Computed values

Within r2SCAN50, ZrSrGe₂O₇ (space group C2) is found to have a calculated minimum direct band gap of 9.254 eV.
ScGa₅InSb₇ (space group R3m) (lattice parameters set to InGa₅AlSb₇ values) was studied in DFT-PBEsol (remark: doubtful: the gap is so narrow that the bands may be crossed or inverted), where its calculated minimum direct band gap equals 0.074 eV.
ScGaAl2N4 (space group Cmmm) (+1.5% uniaxial strain along [100]) was studied in DFT-r2SCAN, where its calculated minimum direct band gap equals 2.702 eV.
silver aluminum telluride (space group P4̄m2) was studied in DFT-PBEsol, where its calculated minimum direct band gap equals 0.569 eV. Experiment gives AgAlTe2 (chalcopyrite, I-42d) a band gap of 2.27 eV (300 K).
Mg2PbGeAs4 (space group I-4) was studied in DFT-PBEsol, where its calculated minimum direct band gap equals 0.281 eV.
Al₃Ga₂InSb₆ (space group P3m1) was studied in HSEsol, where its calculated minimum direct band gap equals 0.787 eV.
CaLi₂I₄ (space group Cmmm) was studied in DFT-HSE06, where its calculated minimum direct band gap equals 4.920 eV.
Within DFT-PBEsol, zincblende beryllium sulfide (space group F4̄3m) (+2% [001] uniaxial strain) is found to have a calculated minimum direct band gap of 5.470 eV.
TiZrSi₂O₈ (space group Immm) was studied in evGW0@r2SCAN, where its calculated minimum direct band gap equals 3.522 eV.
Sr2MgSb2 (space group Cmc21) (-0.8% uniaxial strain along [001]) was studied in DFT-HSE06, where its calculated minimum direct band gap equals 1.632 eV, its strain-induced change in total energy equals 0.184 meV per atom and its axial stress under uniaxial loading (tensile positive) equals -0.213 GPa.
AlGa₂BP₄ (space group P4̄2m) was studied in DFT-HSE06, where its calculated minimum direct band gap equals 1.926 eV.
sodium cadmium phosphate (space group I4̄) was studied in r2SCAN0, where its calculated minimum direct band gap equals 6.538 eV.
Within r2SCAN+D3(BJ), ZrOHI (space group R3̄m) is found to have a calculated minimum direct band gap of 2.557 eV.
barium metaniobate (space group Pbam) was studied in DFT-r2SCAN, where its calculated minimum direct band gap equals 3.628 eV. Experimentally, BaNb2O6 (C2221) has a band gap of 3.84 eV (powder, diffuse reflectance).
Within MS0, Mg₂SSe (space group R3̄m) is found to have a calculated minimum direct band gap of 3.444 eV.
BiHgLiF₆ (space group P3) (-0.5% [0001] uniaxial strain) was studied in HISS, where its calculated minimum direct band gap equals 6.298 eV.